Simulation summary

compound & symmetry & case & expt. & functional & result \\
\hline
Fe$_8$Mn & I4/mmm, No. 139 & - & - & DFT (r2SCAN) & energy above competing phases 37 meV/atom; cohesive energy 4.47 eV/atom \\
MoTa$_5$ & P4/mmm, No. 123 & - & - & r2SCAN+rVV10 & bulk modulus 217 GPa \\
Ti5Si4 & Pnma & dilute Pd solute & - & DFT (r2SCAN) & heat of solution of Pd -0.46 eV; heat of solution of Pd at saturation 0.55 eV; change of volume by one atom of Pd -3.1 Å³ \\
orthorhombic PdSn & - & - & - & DFT (r2SCAN) & energy of formation -0.5 eV/atom \\
InO$_2$V & C2/m, No. 12 & neutral Va$_\text{O}$ defect & - & DFT (r2SCAN) & change of the net moment by a vacancy 0.74 μB \\
CrS$_3$Si & R$\bar{3}$, No. 148 & - & - & r2SCAN+rVV10 & largest atomic moment 2.76 μB; magnetisation 0.00 T; lead of parallel spins over the best other order -32 meV per magnetic atom \\
CdCu$_2$Se$_3$SiTe & Cm, No. 8 & (11$\bar{2}$) slab & - & DFT (r2SCAN) & surface energy 0.4 J/m2 \\
Ba$_2$GaZn & P2$_1$/m, No. 11 & - & - & DFT (r2SCAN) & energy of formation -0.3 eV/atom \\
InNa$_3$S$_3$ & C2/c, No. 15 & - & - & r2SCAN+rVV10 & bulk modulus 29 GPa \\
CaGe & Cmcm, No. 63 & - & - & r2SCAN+rVV10 & density 3.85 g/cm³; energy above competing phases -49 meV/atom; cohesive energy 3.91 eV/atom; states at Fermi level 0.35 per eV per atom \\
ordered Mg$_{0.25}$Zn$_{0.75}$Se & P$\bar{4}$3m, No. 215 & - & - & DFT (r2SCAN) & density-of-states mass of the electrons 0.15 mₑ; density-of-states mass of the holes 2.40 mₑ; electrons' least distance to the next band, among the states near their edge 1.26 eV; electron mass in the lightest direction 0.16 mₑ; electron mass in the heaviest direction 0.16 mₑ; distance from the electrons' edge to the other spin's 0.00 eV \\
LaLi$_3$Sb$_2$ & P$\bar{3}$m1, No. 164 & start: r²SCAN & - & G0W0@r2SCAN & least direct gap by G0W0 from r2SCAN 1.22 eV; excess of the least direct gap over the band gap by G0W0 from r2SCAN 0.82 eV \\
AgO$_6$V$_2$ & P$\bar{1}$, No. 2 & (012) slab & - & DFT (r2SCAN) & surface energy 0.5 J/m2 \\
Cu2ZnSnS4 & I-42m & (001) surface & - & band alignment (HSE06, as a correction to r2SCAN+rVV10) & limiting barrier from GaAs by HSE06 -0.38 eV; barrier for holes from GaAs by HSE06 at the most stable face 0.11 eV; barrier for electrons from GaAs by HSE06 at the most stable face -0.38 eV \\
CsCuHfSe$_3$ & Cmcm, No. 63 & - & band gap 1.2 eV (powder, diffuse reflectance) & hybrid DFT (HSE06) & calculated least direct gap 1.15 eV; calculated band gap with spin-orbit coupling 1.10 eV \\
O$_{18}$Ra$_2$Ta$_4$Ti$_3$ & P2$_1$/c, No. 14 & - & - & DFT (r2SCAN) & energy of formation -3.3 eV/atom \\
Ca$_2$IrO$_6$Pt & P2$_1$/c, No. 14 & neutral Va$_\text{O}$ defect & - & DFT (r2SCAN) & change of the net moment by a vacancy 0.00 μB \\
Ge$_4$Ir$_4$Na$_3$ & I$\bar{4}$3m, No. 217 & (110) slab & - & DFT (r2SCAN) & work function 3.4 eV \\
ISSc & Pmmn, No. 59 & - & - & DD-r2SCANH with spin-orbit coupling & calculated band gap 2.8 eV \\
AsGa$_3$SeTe$_2$ & Cm, No. 8 & Sb$_\text{Te}$ defect & - & r2SCAN+rVV10, against HSE06's band edges & defect's acceptor level, above the valence-band top 0.40 eV; defect's deepest level, from the nearer band edge 0.40 eV \\
AgCsTe$_3$Zr & Cmcm, No. 63 & - & - & hybrid DFT (HSE06) & calculated band gap 0.2 eV \\
CeSi & Pnma & - & volume 24.42 Å³/atom (diffraction) & DFT (r2SCAN) & volume 24 Å³/atom \\
CuMgZr$_2$ & P4/mmm, No. 123 & - & - & DFT (r2SCAN) & largest atomic moment 0.50 μB; magnetisation 0.00 T; size of the spin polarisation at Fermi level 0.00 %; lead of parallel spins over the best other order -11 meV per magnetic atom \\
IrSSb & Pca2$_1$, No. 29 & - & - & hybrid DFT (HSE06) & calculated least direct gap 2.31 eV \\
chalcopyrite CuGaTe$_2$ & - & compare: mixture & - & LDA against the same mixture relaxed again & energy in LDA above the mixture of its competing phases -29 meV per atom \\
BiErO$_3$ & R3c, No. 161 & (10$\bar{1}$0) slab & - & r2SCAN+rVV10 & surface energy 1.2 J/m2 \\
Al$_2$GaInO$_6$ & Cm, No. 8 & - & - & r2SCAN+rVV10 & net moment 0.0 μB/atom \\
Y2PI2 & R-3m & - & - & r2SCAN+rVV10 & density 5.04 g/cm³; energy above competing phases -98 meV/atom; cohesive energy 4.80 eV/atom; states at Fermi level 0.28 per eV per atom \\
CaHg2Bi & I4/mmm & - & - & r2SCAN+rVV10 & density 10.33 g/cm³; energy above competing phases 11 meV/atom; cohesive energy 2.03 eV/atom; states at Fermi level 0.26 per eV per atom \\
Ca$_4$N$_2$S & Pnma, No. 62 & - & - & DFT (r2SCAN) & energy of formation -1.4 eV/atom \\
GePdZr & Pnma, No. 62 & - & - & DFT (r2SCAN) & bulk modulus 161 GPa \\
Bi$_8$CaLu$_7$O$_{32}$ & P1, No. 1 & - & - & B3LYP & calculated band gap 2.3 eV \\